PdLaGe$_{2}$Si in I4mm, ε$_{biax}$ = -2% in the (100) plane / DFT-PBEsol / volume 18.7 Å3/atom
NaAlS2 in I-4m2 / DFT-PBEsol / volume 20.0 Å3/atom
Sc$_{5}$C (scandium carbide) in R$\bar{3}$m / PET-OMAD-S (machine-learned potential) / volume 20.6 Å3/atom
ZnMg$_{4}$SSe$_{4}$ in R3m / DFT-PBEsol / volume 24.6 Å3/atom
InGaAl₂Sb₄ in P-4m2, external pressure of 3 GPa / PBEsol+D3 / volume 28.7 Å3/atom
LiNbO2 in P63/mmc, -1% biaxial strain in the (10-10) plane / DFT-PBEsol / volume 9.3 Å3/atom [experiment: unstrained LiNbO2 (P63/mmc): volume = 9.66 Å³/atom (diffraction)]
KSrRhH$_{6}$ (potassium strontium rhodium hydride) in F$\bar{4}$3m, ε$_{biax}$ = +3% in the (110) plane / DFT-r2SCAN / volume 13.4 Å3/atom
full-Heusler SnNi$_{2}$Nb / optB86b-vdW / volume 14.7 Å3/atom [experiment: volume = 14.74 Å³/atom (diffraction)]
Rh4Cu in I4/m / PET-OMat-S (machine-learned potential) / volume 13.7 Å3/atom
Mg3Ca in I4/mmm / optPBE-vdW / volume 27.1 Å3/atom
TiSn$_{2}$Se$_{4}$Te$_{2}$ in C2/m, at a pressure of 1.5 GPa / HSE06+D3(BJ) / volume 24.1 Å3/atom
TiSnPtS6 in R3 / rVV10 / volume 21.4 Å3/atom
Sn$_{3}$Pb$_{3}$S$_{2}$Se$_{4}$ in P$\bar{3}$m1, [1$\bar{1}$00] axis strained uniaxially by +0.75% / SG4 / volume 26.2 Å3/atom
ZrSi$_{2}$Ge in I4/mmm / MS-PBEl / volume 16.5 Å3/atom
FeLa$_{2}$TiO$_{6}$ (iron lanthanum titanium oxide) in P2$_{1}$/c / SevenNet-l3i5 (machine-learned potential) / volume 12.8 Å3/atom
Ru$_{5}$Si (ruthenium silicide) in P2/m / DFT-PBEsol / volume 13.3 Å3/atom
TiTa2Mo in F-43m / DFT-HSE06 / volume 16.9 Å3/atom
In$_{6}$Cd$_{3}$SrO$_{12}$Te in R3m / DFT-r2SCAN / volume 20.8 Å3/atom
TaNiSi4 in R-3m / r2SCAN+rVV10 / volume 14.6 Å3/atom
Al$_{3}$GaN$_{2}$P$_{2}$ in Pm / DFT-r2SCAN / volume 14.9 Å3/atom
Sr4NiPtCu2P4 in Imm2 / DFT-r2SCAN / volume 20.8 Å3/atom
Ba3SrNb2O9 in P-3m1 / r2SCAN+D3(BJ) / volume 15.5 Å3/atom [experiment: Ba3SrNb2O9 (P63/mmc): volume = 16.33 Å³/atom (diffraction)]
Cu$_{3}$Co$_{3}$La$_{3}$Ca$_{2}$Li in C2 / DFT-HSE06 / volume 22.1 Å3/atom
LaInO3 in P63/mmc, -3% uniaxial strain along [11-20] / DFT-HSE06 / volume 15.5 Å3/atom [experiment: unstrained LaInO3 (Pnma): volume = 13.97 Å³/atom (295 K, diffraction)]
Pd$_{2}$CaPSi in I4mm / r2SCAN+rVV10 / volume 16.8 Å3/atom
LiAuP$_{2}$ (lithium gold phosphide) in Cm / PBEsol+D3(BJ) (remark: doubtful: this method may have relaxed the cell to another structure than the given one) / volume 16.2 Å3/atom
HgPb$_{4}$Se$_{3}$Te$_{2}$ in R3m / optB88-vdW / volume 31.8 Å3/atom
Rh2O3(II)-type In$_{2}$O$_{3}$, [010] axis strained uniaxially by +0.75% / CHGNet 0.3.0 (machine-learned potential) / volume 12.9 Å3/atom [experiment: unstrained In2O3 (R-3c): volume = 12.61 Å³/atom (diffraction)]
CaLa2VO6 in R-3 / DFT-HSE06 / volume 13.2 Å3/atom
BiRhI$_{6}$ (bismuth rhodium iodide) in C2 / rVV10 / volume 38.7 Å3/atom
Au4Ag in C2/m / DFT-HSE06 / volume 17.6 Å3/atom
intermetallic Li$_{2}$AgIn in F$\bar{4}$3m / PET-OMAD-S (machine-learned potential) / volume 17.0 Å3/atom [experiment: volume = 17.74 Å³/atom (diffraction)]